First-principles data

[r²SCAN] AsCaMg2P [Cm]: static dielectric constant = 14
[PBEsol] ScNi5 [Cmmm]: longitudinal speed of sound in a polycrystal = 5.949 km/s, transverse speed of sound in a polycrystal = 3.102 km/s, elastic Debye temperature = 456.7 K
[LAK] BeMgS6Zn4 [P3m1] (remark: doubtful: it includes the strain energy of another functional's geometry): formation energy = -1.2 eV per atom
[HSE06] Cu4InSn [F-43m]: calculated band gap = 0.0 eV
[WC] Ba3Cu2O5S2Sc2 [I4/mmm]: volume = 16 Å³ per atom
[LDA] rock-salt CdS [Fm-3m]: volume = 19 Å³ per atom [experiment: CdS (F-43m): volume 24.81 Å³/atom (diffraction)]
[CAM-B3LYP] BaFNaS [P4/nmm]: calculated smallest direct gap = 7.312 eV
[PBEsol] AgGaTiZn [Pmmm]: bulk modulus = 119 GPa